formula  space group  system  method  remark  result  measured
Mn2FeOs2Ir  P4/mmm, no. 123  (103) slab  r2SCAN  -  Ead of O using r²SCAN -0.90 eV; Ead of N using r²SCAN -1.39 eV; r2SCAN-calculated ΔΔE_ads(N − O) -0.50 eV  -
Hf3CO  R3m, no. 160  (0001) slab  r2SCAN  -  surface energy 1.5 J/m2  -
SnSi9  I-4, no. 82  (321) slab  r2SCAN  may be polar  surface energy 1.5 J/m2  -
Chevrel-phase Mo3Te4  -  (10-11) slab  r2SCAN  on (10−11), next to Mo  r²SCAN barrier height Eb for dissociative chemisorption of gaseous H2 0.33 eV; r2SCAN H2* dissociation barrier 0.78 eV; ETS(H2 dissociation, r²SCAN) 0.33 eV  -
Sr2Y2Sc6In4O3  I4/mmm, no. 139  -  r2SCAN  -  calculated band gap 0.0 eV  -
Ga13Al14Ge2As27  R3, no. 146  -  r²SCANh  -  calculated band gap 1.3 eV  -
MgTiSnO2(AsO4)2  P-1, no. 2  -  r²SCAN+rVV10  -  density 4.42 g cm⁻³; energy above the convex hull of competing phases 67 meV atom⁻¹; cohesive energy Ec 5.07 eV atom⁻¹  -
ZrTa5C6  C2/m, no. 12  -  r2SCAN  -  density 12.99 g cm⁻³; energy above the convex hull of competing phases 1 meV atom⁻¹; cohesive energy Ec 8.35 eV atom⁻¹; electronic DOS g(EF) 0.30 per eV per atom  -
Co2NbAl  Cmcm, no. 63  -  r2SCAN  -  lowest formation energy of an AB + BA antisite defect pair 0.25 eV  -
Fe4Ni5Al10  I4/m, no. 87  -  PBEsol  -  total magnetic moment per atom 0.0 Bohr magnetons per atom  -
La3NTe3  Cmce, no. 64  -  r²SCAN+rVV10  -  mean atomic volume 31 Å3/atom  -
Sr3Al2Mo3O6N6  Ia-3, no. 206  -  HSE06  -  calculated band gap 3.3 eV  -
ThCr2Si2-type SmCo2P2  -  -  r2SCAN  -  incompressibility 143 GPa  -
NaSbS2  R3  -  r2SCAN  -  mean atomic volume 28 Å3/atom  NaSbS2 (P-1): volume 23.95 Å³/atom (diffraction)
AlTaO4  I41md  -  HSE06  -  mean atomic volume 10 Å3/atom  AlTaO4 (C2/m): volume 11.73 Å³/atom (diffraction)
Ge4Si5O18  C2, no. 5  -  r2SCAN  -  density 3.40 g cm⁻³; energy above the convex hull of competing phases 37 meV atom⁻¹; cohesive energy Ec 5.78 eV atom⁻¹  -